Experiment gives unstrained PtGa2 (Fm-3m) a resistivity of 19.05 μΩ cm (single crystal, 293 K, four-probe). CaF2-type PtGa$_{2}$ (-3% (110) biaxial strain, out-of-plane dimension fixed) was studied in DFT (PBEsol), where its electrical resistivity at 300 K equals 11.4 micro-ohm cm. AlZrC$_{2}$ (space group No. 166) was studied in r2SCAN meta-GGA, where its electrical resistivity at 300 K equals 21.7 micro-ohm cm.